Simulation summary

We ran LDA on CsNSe (space group Amm2) and found that its atomic volume is 26 Å^3/atom.
When YLuSc2O6 (space group P-6m2) is calculated with SevenNet-0 (machine-learned potential), the single-crystal elastic constant C44 is 76.04 GPa.
We ran Stillinger-Weber (force field) on trigonal Cd3 S1 Se5 Zn3 (space group P3m1) and found that its atomic volume is 25 Å^3/atom.
When orthorhombic Au1 O2 Rb1 (space group Cmcm) (+2.4% equibiaxial strain in (001)) is calculated with PBEsol, the maximum first-shell Rb–neighbour separation r_max is 3.042 Å and the strain along the (001) plane normal is -0.572 %.
We ran PBE on Y3In2N5 (space group R-3m) (remark: doubtful: it includes the strain energy of another functional's geometry) and found that its ΔHf is -0.9 eV per atom.
When rhombohedral Hf1 O6 Pb2 Zr1 (space group R3m) (+2.4% biaxial strain parallel to (112̄0), zero out-of-plane strain) is calculated with PBE (remark: doubtful), the mh* (harmonic average over directions) is 1.832 m_0.
When GaAl2Sb3 (space group P3m1) (+1.2% uniaxial strain along [0001]) is calculated with PET-OMAD-S (machine-learned potential), the energy difference ΔE with respect to the unstrained lattice is 1.122 meV/atom and the uniaxial tensile stress (negative in compression) is 1.039 GPa.
When tetragonal Ba1 Ir1 O4 Sr1 (space group I4mm) ([100], [001] shear strain component = +3%) is calculated with revPBE, the electronic density of states near the Fermi level (within about 0.2 eV) is 0.531 states/eV per atom.
When orthorhombic O4 Si1 Sn1 (space group Cmmm) is calculated with PBEsol+D3(BJ), the mh* (harmonic average over directions) is 1.348 m_0.
In experiments on Si0.5Ge0.5 (diamond-type random alloy, Fd-3m), the highest zone-centre phonon is 490 cm⁻¹ (film, 300 K, Raman scattering). When SiGe (space group Pmm2) (-1.5% biaxial strain in the (001) plane) is calculated with Tersoff (force field) (remark: without LO-TO splitting), the top zone-centre optical mode is 518 cm^-1.
When monoclinic Al6 Ga1 In1 N8 (space group Pm) is calculated with PET-MAD-S 1.6 (machine-learned potential), the ΔHf is -1.3 eV per atom.
Measurements on Hf1 O4 Ti1 (orthorhombic alpha-PbO2 type, disordered, Pbcn) find a formation enthalpy of -2034 kJ/mol (powder, 298 K, oxide-melt solution calorimetry with tabulated oxide enthalpies). When tetragonal Hf1 O4 Ti1 (space group P4̄2₁m) is calculated with PBEsol, the ΔHf is -3.4 eV per atom.
When monoclinic Cd1 S3 Se1 Zn3 (space group Cm) (+1.6% equibiaxial strain in (001)) is calculated with PBE0@PBE, the calculated minimum direct band gap is 3.157 eV.
In the lab, HgTe (F-43m) shows a refractive index of 3.7. In the lab, HgTe (phase not stated) shows an electronic permittivity of 15.2 (77 K, reflectance). We ran PBE on HgTe (space group P3221) (remark: doubtful) and found that its ⟨ε∞⟩ is 14.10 and its directionally averaged long-wavelength refractive index is 3.755.
When monoclinic Al3 In1 N4 (space group Cm) (cell parameters taken from GaAl₃N₄) is calculated with PBEsol, the conduction-band effective mass is 0.28 m_0.
We ran MACE-MPA-0 (machine-learned potential) on tetragonal Bi1 O8 V2 Y1 (space group I4̄) and found that its single-crystal elastic constant C44 is 46.70 GPa, its ν_VRH is 0.333, its aggregate compressional wave velocity VP is 5.950 km s⁻¹, its polycrystalline shear wave velocity is 2.977 km s⁻¹ and its θD from the mean sound velocity is 425.1 K.
We ran SevenNet-l3i5+D3(BJ) (machine-learned potential) on monoclinic Cd1 Cs2 O3 Zn1 (space group Pc) (+3% equibiaxial strain in (100)) and found that its energy difference ΔE with respect to the unstrained lattice is 10.44 meV/atom and its average in-plane stress (tensile positive) is 2.776 GPa.
We ran r²SCAN on orthorhombic Si2 Ti1 W1 (space group Pmm2) (+2% equibiaxial strain in (001)) (remark: doubtful) and found that its energy difference ΔE with respect to the unstrained lattice is 10.96 meV/atom.
We ran r²SCAN on monoclinic O7 Sn1 V3 (space group P2₁/m) and found that its largest on-site spin moment is 1.190 Bohr magnetons.
We ran PET-MAD-S 1.6 (machine-learned potential) on monoclinic Al2 As6 Ga1 In5 Sb2 (space group Pm) and found that its θD from the mean sound velocity is 252.8 K.
When tetragonal Al1 N4 Sc3 (space group I4/mmm) (+1% biaxial strain parallel to (001), zero out-of-plane strain) is calculated with PBEsol (remark: without LO-TO splitting), the top zone-centre optical mode is 597 cm^-1.
We ran PBE on monoclinic Ge2 S1 Te1 (space group Cm) (uniaxial strain ε = +2.4% along [100]) (remark: doubtful) and found that its mh* (harmonic average over directions) is 0.343 m_0.
When tetragonal Br1 Cd1 I1 (space group P4̄m2) is calculated with HSE06, the calculated band gap is 2.9 eV.
We ran PBEsol on tetragonal Al1 Tc2 (space group I4/mmm) (uniaxial strain ε = -1.5% along [001]) and found that its atomic volume is 14 Å^3/atom.